{"formula": "NbNiAs", "sg": "P-62m", "xc": "PBEsol", "remark": "without LO-TO splitting", "top zone-centre optical mode [cm⁻¹]": 294}
{"formula": "C16H6Cl2N4", "sg": "P2_1/c, monoclinic", "xc": "r2SCAN+D3(BJ)", "min. H–1NN distance [Å]": 1.081, "largest H–ligand distance in the first coordination shell [Å]": 1.083}
{"formula": "Lu2Ba2O5", "sg": "P4/mmm, tetragonal", "xc": "SOGGA", "cell volume per atom [Å^3/atom]": 16.8}
{"formula": "Co3Hf2Ge", "sg": "P6_3/mmc, hexagonal", "xc": "SevenNet-0 (machine-learned potential)", "remark": "without LO-TO splitting", "top zone-centre optical mode [cm⁻¹]": 298}
{"formula": "VCr", "sg": "Imma", "xc": "r2SCAN", "compression modulus [GPa]": 233}
{"formula": "CH7Ga3O", "sg": "P-1, triclinic", "xc": "HSE06+D3(BJ)", "theoretical E_g [eV]": 3.65}
{"formula": "RuLa2LiO6", "sg": "C2/m, monoclinic", "xc": "HSE06", "max. atomic spin moment m_s [Bohr magnetons]": 2.116, "expt.": "RuLa2LiO6 (P21/c): ordered moment = 2.2 μB (powder, for Ru, neutron diffraction)"}
{"formula": "AlB2-type Ga2Ba", "sg": "P6/mmm, hexagonal", "xc": "HSE06", "cell volume per atom [Å^3/atom]": 29.3}